Calculated properties

DFT-r2SCAN gives the As1 Ge2 Pd8(201) surface [No. 12] a WF of 4.55 eV.

DFT-r2SCAN gives the Mo8 W1(211) surface [No. 139] a WF of 4.22 eV.

DFT-r2SCAN predicts that the Ba2 Ni1 Sn6(21-30) surface [No. 164] (ISPIN = 1) has a WF of 3.27 eV.

r2SCAN+rVV10 gives the (01-11) surface of Cu2Zn [P-3m1] a WF of 4.86 eV.

r2SCAN+rVV10 predicts that the Au2 Pd1 Te6(10-11) surface [No. 162] has a WF of 5.00 eV.

r2SCAN+rVV10 gives the Ag2 Se1 Te2(20-1) surface [No. 166] a WF of 5.30 eV.

r2SCAN+rVV10 gives the hcp scandium(0001) surface a WF of 3.70 eV. As measured, Sc (P63/mmc) has a work function of 3.5 eV.

DFT-r2SCAN gives the (103) surface of Nd2PtO4 [I4/mmm] a WF of 5.09 eV.

DFT-r2SCAN predicts that the Fe3 Ir13(110) surface [No. 38] has a WF of 4.96 eV.

r2SCAN+rVV10 predicts that the Pd1 Y1 Zn1(101) surface [No. 62] has a WF of 3.45 eV.

DFT-r2SCAN predicts that the (021) surface of BiGaO4 [Cmmm] has a WF of 6.41 eV.

DFT-r2SCAN predicts that the Cu3 Mg2 Pd1(02-21) surface [No. 166] has a WF of 4.07 eV.

DFT-r2SCAN gives the Si1 W2(332) surface [No. 140] a WF of 4.54 eV.

DFT-r2SCAN predicts that the Ag2 In2 Sr1(010) surface [No. 62] has a WF of 3.68 eV.

DFT-r2SCAN predicts that the Mn1 Pt2 Ti1(111) surface [No. 123] has a WF of 4.49 eV.

r2SCAN+rVV10 gives the Ir1 O1 Sc3(130) surface [No. 63] a WF of 3.68 eV.